CaCo4Cu3O12 (Im-3): calculated and measured properties

Lattice constant a
- calculated, r2SCAN: 7.142 Å
- expt.: 7.123 Å